Calculated properties

| Compound | Space group | Case | Theory | Remark | Result | expt. |
|---|---|---|---|---|---|---|
| NaBi | P4/mmm | - | DFT (PBEsol) | - | cell volume per atom 27.7 Å³/atom | - |
| ZrNbC2 | P4/mmm | 1 + 1 superlattice | PBE+SOC | - | near-Fermi-level density of states (DOS, window half-width ≈ 0.4 eV) 0.307 states/eV per atom | - |
| N2SZr2 | P-3m1 | -1.5% biaxial strain in the (0001) plane | DFT (PBEsol) | - | bulk modulus B0 186 GPa | - |
| HfV2B6 | R-3m | - | DFT (PBEsol) | - | cell volume per atom 8.4 Å³/atom | - |
| GeSi3 | P-4m2 | - | DFT (PBEsol) | - | c33 146.2 GPa; c44 71.76 GPa; Poisson's ratio from the Hill-averaged bulk and shear moduli 0.222; calculated Vickers hardness (empirical relation) 9.007 GPa; longitudinal acoustic velocity (polycrystalline average) 7.268 km s⁻¹; speed of sound (shear waves, polycrystal) 4.345 km s⁻¹ | - |
| TaW2 | I4/mmm | - | DFT-LDA | - | theoretical bandgap energy 0.00 eV | - |
| MoVC2 | P-3m1 | - | PET-OMAD-S (machine-learned potential) | - | G_VRH 216.8 GPa; modulus of elasticity (Hill average) 530.2 GPa; c11 548.5 GPa; c12 147.4 GPa; c13 198.6 GPa; c33 715.6 GPa | - |
| CaP2Zn2 | P-3m1 | -3% uniaxial strain along [0001], other dimensions held | RPBE+D3 | - | me* 0.33 mₑ | - |
| B2 CdSc | - | - | DFT (PBEsol) | - | bulk modulus B0 77 GPa | - |
| rock-salt MgSe | Fm-3m | +5.4% shear strain between [110] and [001] | DFT (PBEsol) | without LO-TO splitting | highest phonon wavenumber at q = 0 (without LO–TO splitting) 190 cm-1 | - |
| zinc-blende CdS | F-43m | at 2 GPa | DFT (PBEsol) | - | me* 0.12 mₑ | CdS (P63mc) at ambient pressure: electron mass = 0.2 m_e (at Γ) |
| AgIr2Rh | P3m1 | - | r2SCAN meta-GGA | - | elastic-constant Debye temperature TD 335.8 K | - |
| ordered Ga0.5Al0.5N | P4/mmm | at 5 GPa | PET-OMat-S (machine-learned potential) | - | direction-averaged lattice contribution to the thermal conductivity at 300 K 25.14 W/(m·K); κL perpendicular to c at 300 K 26.73 W/(m·K); κL,c(300 K) 21.95 W/(m·K); κl,avg (300 K, no isotope scattering) 25.34 W/(m·K) | - |
| AlNbRhRu | P4mm | - | LDA (VWN) | - | near-Fermi-level density of states (DOS, window half-width ≈ 0.2 eV) 0.658 states/eV per atom; average Fermi velocity 4.045 10⁵ m/s | - |
| rock-salt TaC | Fm-3m | at 15 GPa | PET-OMAD-S (machine-learned potential) | - | cell volume per atom 10.5 Å³/atom | TaC (Fm-3m) at ambient pressure: volume = 11.04 Å³/atom (diffraction) |
| NbP | P-6m2 | - | optB88-vdW | - | near-Fermi-level density of states (DOS, window half-width ≈ 0.2 eV) 0.316 states/eV per atom; average Fermi velocity 2.992 10⁵ m/s | - |